Computed values

- MgTe in F-43m, +1% biaxial strain in the (110) plane: GW (G0W0 from PBE) theoretical smallest direct gap 3.579 eV [measured: unstrained MgTe (F-43m): band gap 3.5 eV (quoted in the Experimental column of Table 1)]
- Pt₅PdSe₁₂ in C2/m, No. 12: DFT (LDA) density of states within about 0.4 eV of the Fermi level 0.261 states/eV per atom